DFT results

[DFT (r2SCAN)] Ni6Cu5Sb (space group P2/m, No. 10): density of states at the Fermi level = 0.50 per eV per atom
[DFT (r2SCAN)] LaRh2Al2 (space group I4/mmm, No. 139): reflectivity (450 nm) = 49 %, reflectivity (550 nm) = 55 %, reflectivity (633 nm) = 57 %, reflectivity (650 nm) = 58 %
[r2SCAN+U] Ra2UHfO6 (space group Fm-3m): shortest Hf–O bond length = 2.10 Å, shortest U–O bond length = 2.26 Å, shortest Ra–O bond length = 3.08 Å
[DFT (r2SCAN)] Ti5Co (space group Cmcm, No. 63): reflectivity (450 nm) = 55 %, reflectivity (550 nm) = 53 %, reflectivity (633 nm) = 58 %, reflectivity (650 nm) = 59 %
[DFT (r2SCAN)] RuRh3Pt4 (space group C2/m, No. 12): bulk modulus = 284 GPa
[r2SCAN + spin-orbit coupling] Tl2UO2F4 (space group C2/m, No. 12): spin splitting of the valence band = 0.00 meV, spin-splitting coefficient α_VB = 0.00 eV Å, conduction-band spin splitting Δ_c = 0.00 meV, conduction-band spin-splitting coefficient α = 0.00 eV Å
[r2SCAN shifted to the HSE06 gap] IrSe2F (space group C2/m, No. 12): n(0) = 3.28, high-frequency relative permittivity = 10.7, n at 589 nm = 3.86, long-wavelength birefringence = 0.657, birefringence at 589 nm = 2.047, direct absorption onset at α = 1 μm⁻¹ = 1.43 eV
[DFT (r2SCAN)] La8GaSn2 (space group C2/m, No. 12): shortest La–Ga bond length = 3.10 Å, shortest La–Sn bond length = 3.34 Å
[r2SCAN+U] Zn2CoPoO6 (space group C2/c, No. 15): magnitude of the Co quadrupole coupling constant = 97.5 MHz, position of the highest-frequency peak in the cobalt NQR spectrum = 19.3 MHz, electric field gradient V_zz at Po = -12.7 ×10²¹ V/m², EFG asymmetry parameter η at the Po site = 0.08
[hybrid DFT (HSE06)] 2H-WTe2 (space group P63/mmc): calculated band-gap energy = 1.24 eV; vs experiment: WTe2 (1T' monolayer, Pmn21): band gap 0.06 eV (monolayer, film, doped, ARPES)
[DFT (r2SCAN)] MgZrN2 (space group I4_1/amd, No. 141): energy separation ΔE to the next valence band = 0.00 eV
[DFT (r2SCAN)] Cu6Au5Si (space group Immm, No. 71): average volume per atom = 14.2 Å^3/atom